Compound & Symmetry & System & Theory & Remark & Result & measured \\
\hline
CrMn2GaN (chromium manganese gallium nitride) & P4/mmm & - & DFT-PBE & - & density of states within about 0.2 eV of the Fermi level 0.778 states/eV per atom; spin polarisation near the Fermi level -13.07 %; largest spin moment on one atom 1.908 μB & - \\
Co2Ni3Si10 (cobalt nickel silicide) & Immm & +3% [100] uniaxial strain, lateral dimensions fixed & DFT-r2SCAN & doubtful: the average over energy may be far from the value at the Fermi level itself, and can even change the other way & density of states within about 0.4 eV of the Fermi level 0.160 states/eV per atom & - \\
Co3Ir & P-6m2 & - & DFT-PBEsol & - & density 13.13 g/cm³; mean distance to the nearest neighbour 2.475 Å; lattice constant a 2.582 Å; lattice constant c 8.081 Å; mean distance from the Ir site to its 12 nearest neighbours 2.583 Å & - \\
Sn2GeSiO8 & C2 & (100) in-plane biaxial strain of +0.75% & DFT-PBEsol & doubtful & hole mass (harmonic mean over directions) 4.517 m_e & - \\
Sn2CO6 & C222 & - & DFT-PBEsol & - & electron effective mass 0.41 electron masses & - \\
Cs2RbF3 & I4/mmm & - & DFT-PBE & - & electron effective mass 0.45 electron masses & - \\
Pd6GeSi2 & P-62m & - & PBE+SOC & - & density of states within about 0.2 eV of the Fermi level 0.214 states/eV per atom & - \\
InGa3Se4 & Cm & -1.6% biaxial strain in the (100) plane & r2SCAN+D3(BJ) & doubtful & electron effective mass 0.34 electron masses & - \\
Ga2AlAs3 (gallium aluminum arsenide) & Imm2 & - & GW (G0W0 from PBE) & - & calculated band gap 1.7 eV & - \\
Zr3N2O3 & Cmcm & ε_biax = +2.4% in the (001) plane, all other strains zero & DFT-PBE & - & mean distance to the nearest neighbour 2.152 Å; shortest distance from O to its first shell of neighbours 2.130 Å; longest distance from O to its first shell of neighbours 2.369 Å & - \\
intermetallic Mn2AuAl & Pmmm & (001) in-plane biaxial strain of -1.5% & DFT-PBEsol & - & calculated band gap 0.0 eV & - \\
PbZn4S4Se & R3m & in the CdZn4S4Se lattice & DFT-PBEsol & - & mean distance to the nearest neighbour 2.339 Å; mean distance from the Pb site to its 4 nearest neighbours 2.728 Å & - \\
intermetallic NiFe & Pmmn & (001) in-plane biaxial strain of -2% & DFT-PBEsol & - & density of states within about 0.2 eV of the Fermi level 0.887 states/eV per atom; mean Fermi velocity 2.803 10⁵ m/s; spin polarisation near the Fermi level -39.13 %; largest spin moment on one atom 2.456 μB; mean in-plane stress, positive in tension -7.338 GPa & unstrained Fe0.5Ni0.5 (alloy, Fm-3m): ordered moment = 2.6 μB (for Fe, neutron diffraction and magnetometry) \\
NiAs-type AlP & P63/mmc & -0.5% biaxial strain in the (0001) plane & DFT-PBEsol & - & strain normal to the (0001) plane 0.237 % & - \\
hexagonal manganese(II) telluride & - & - & DFT-PBEsol & - & mean Fermi velocity 3.306 10⁵ m/s; largest spin moment on one atom 3.751 μB & ordered moment = 4.35 μB (single crystal, for Mn, single-crystal neutron diffraction at 90 K) \\
ordered Zn0.25Cd0.75Te & P-43m & uniaxially strained by -3.6% along [110] & bond-order (force field) & - & energy relative to the unstrained cell 6.517 meV/atom; uniaxial stress, positive in tension -1.769 GPa & - \\
Al2NP & P3m1 & (11-20) in-plane biaxial strain of +1% & DFT-PBE & - & lattice constant a 3.506 Å; lattice constant c 5.850 Å; density 2.662 g/cm³; mean distance to the nearest neighbour 2.041 Å; shortest distance from Al to its first shell of neighbours 1.917 Å; longest distance from Al to its first shell of neighbours 2.098 Å & - \\
In2V2O3S3 & C2 & magnetic ordering: ferromagnetic & DFT-PBE & - & lattice constant a 10.82 Å; lattice constant b 5.761 Å; lattice constant c 6.270 Å; density 4.633 g/cm³; mean distance to the nearest neighbour 2.147 Å; β of the conventional cell 119.3 ° & - \\
Sr3Cr2WO9 & P63/mmc & - & DFT-r2SCAN & - & calculated gap between filled and empty bands at the mesh's k-points, which can be wider than the band gap (0 if under 0.1 eV) 1.98 eV & - \\
SnSSe & P-3m1 & - & DFT-r2SCAN & - & density of states within about 0.2 eV of the Fermi level 0.383 states/eV per atom & - \\
LiNb2AgO6 (lithium niobium silver oxide) & R32 & - & DFT-PBEsol & - & density 5.820 g/cm³; mean distance to the nearest neighbour 2.022 Å; lattice constant a 5.333 Å; lattice constant c 13.78 Å; mean distance from the Nb site to its 6 nearest neighbours 1.987 Å & - \\
Cu2AlGaO4 (copper aluminum gallium oxide) & P-3m1 & - & SevenNet-l3i5+D3(BJ) (machine-learned potential) & - & elastic constant C44 29.78 GPa; Poisson's ratio (Hill average) 0.332; longitudinal speed of sound in a polycrystal 6.718 km/s; transverse speed of sound in a polycrystal 3.373 km/s; elastic Debye temperature 514.2 K & - \\
PbSn3O4 (lead tin oxide) & Cm & - & rev-vdW-DF2 & - & lattice constant a 5.120 Å; lattice constant b 4.714 Å; lattice constant c 12.05 Å; density 7.164 g/cm³; mean distance to the nearest neighbour 2.169 Å; β of the conventional cell 91.33 ° & - \\
Hg2Cd4Se3Te3 & P3m1 & - & DFT-PBEsol & doubtful & elastic constant C44 11.76 GPa; Poisson's ratio (Hill average) 0.374; longitudinal speed of sound in a polycrystal 3.106 km/s; transverse speed of sound in a polycrystal 1.395 km/s; elastic Debye temperature 148.6 K & - \\